According to r²SCAN, TlScS₂ (space group R3̄m) has an average volume per atom of 23 Å³/atom.
At the r²SCAN level, GdScO₂(022̄1) surface (space group R3̄m) (remark: may be polar) shows a γ_surf of 1.0 J m-2.
At the r2SCAN+rVV10 level, Zn₂SnO₂(001) surface (space group P2/m) shows an E_vac − E_F of 4.2 eV.
At the r2SCAN+rVV10 level, GdAg₇HgSn₃Te₄Se₈ (space group P1) shows an average volume per atom of 29 Å³/atom.
At the HSE06 level, Tl₂Ti₂O₇ (space group Fd3̄m) shows a net spin moment of 0.0 Bohr magnetons per atom.
According to r2SCAN+rVV10, Rb₃CoSe₃(001) surface (space group Cmce) has a γ_surf of 0.2 J m-2.
At the r²SCAN level, Co₂Zn (space group I4/mmm) shows a formation energy per atom of 0.0 eV per atom.
According to r²SCAN, MgZrTa₂N₄ (space group P3̄m1) (face: (0 0 1), rich: N) has a γ_(001) (most stable termination, N-rich limit) of 2.34 J m-2 and a work function Φ of the lowest-energy (001) surface termination at the N-rich limit of 3.28 eV.
At the r²SCAN level, a neutral Ni monovacancy in NiPd₃Be₄ (space group P4/mmm) (Ni-rich growth conditions) shows a formation enthalpy of 1.6 eV.
At the the study of doping limits (r2SCAN+rVV10, against HSE06's band edges) level, ordered MgTe₀.₅Se₀.₅ (space group P6̄m2) shows a p-type doping limit above the VBM of -0.40 eV and an n-type Fermi-level pinning position below the conduction band edge of -0.04 eV.
At the r²SCAN level, Pd₂ZnSi (space group P2₁/m) shows an average volume per atom of 15 Å³/atom.
According to r²SCAN, Fe₅ZnB₂ (space group I4/mcm) has an average volume per atom of 10 Å³/atom.
According to r2SCAN+rVV10, Na₂LaInPb₄ (space group I4/mmm) has a formation energy per atom of -0.4 eV per atom.
At the r²SCAN level, La₂NiSi (space group Pmc2₁) shows a G-modulus of 18 GPa and a Young modulus of 49 GPa.
At the r²SCAN level, SrMg2Ga2N4 (space group P4/m) shows a density of 4.78 g cm⁻³, a formation energy ΔE_cp relative to the most competing phases of -31 meV atom⁻¹ and a cohesive energy per atom of 4.17 eV per atom. Experiment gives SrMg2Ga2N4 (tetragonal, I4/m) a density of 4.77 g/cm³ (173 K, calculated from X-ray cell).
According to r2SCAN+rVV10, NaLiMgSiTe₄ (space group I4̄) has a bulk modulus B of 23 GPa.
According to r2SCAN+rVV10, Zn₂Sb₆Te₄Se₅S₂ (space group P3̄m1) has a G-modulus of 20 GPa and a Young modulus of 50 GPa.
At the HSE06 level, alumina (space group P3̄1m) shows a calculated minimum direct energy gap of 4.54 eV. As measured, Al2O3 (α, R-3c) has a band gap of 8.8 eV (300 K).
At the HSE06 level, marcasite-type ruthenium diphosphide shows a calculated VBM–CBM gap of 1.1 eV. Experimentally, it has a band gap of 1.0 eV (powder, 300 K, handbook value).
According to r²SCAN, Ca₄CdO₅ (space group I4/mmm) has a density of 4.30 g cm⁻³, a formation energy ΔE_cp relative to the most competing phases of 3 meV atom⁻¹ and a cohesive energy per atom of 5.19 eV per atom.
At the r²SCAN level, ScFe₂Si₂ (space group I4/mmm) (elements: metals) shows a formation energy E_f of the most favorable swap defect between two different elements of 2.39 eV.
According to r²SCAN, Th3Co3Sn4 (space group I-43d) (remark: the magnetic order is undecided) has a site magnetic moment (max.) of 1.29 Bohr magnetons, a magnetic polarization J of 0.00 T, an absolute DOS spin polarization at E_F of 0.00 % and a ferromagnetic stabilization energy relative to the lowest competing magnetic order of -3 meV per magnetic atom.
According to r2SCAN+U, Mg₃₀ZnFeO₃₂ (space group P4/mmm) has a density of 3.79 g cm⁻³ and a formation energy ΔE_cp relative to the most competing phases of 5 meV atom⁻¹.
At the HSE06 level, K3Mg3SbAs2 (space group Cmme) shows a calculated minimum direct energy gap of 1.93 eV and a calculated band gap with SOC of 1.78 eV.